DFT results

Crystal & Space group & System & Theory & Computed minimum direct band gap [eV] & observed \\
\hline
WMoS$_4$ & P-6m2 & -1% [11-20] uniaxial strain & PBE0 & 2.929 & unstrained Mo0.5W0.5S2 (alloy, 2H, P63/mmc): smallest direct gap = 1.94 eV (80 K, reflectance spectroscopy) \\